DFT results

| Compound | Symmetry | Functional | Mean atomic volume [Å³/atom] | lab value |
|---|---|---|---|---|
| triclinic Th13N14 | P-1 | r2SCAN | 17.3 | - |
| tetragonal BaSbTe2F | P4/nmm | vdW-DF3-opt2 | 30.4 | - |
| monoclinic Nd4TeSe5 | P2_1/m | r2SCAN+rVV10 | 27.4 | - |
| tetragonal VO5As | P4_2/mbc | r2SCAN+rVV10 | 13.1 | VO5As (P21/c): volume = 11.92 Å³/atom (298 K, diffraction) |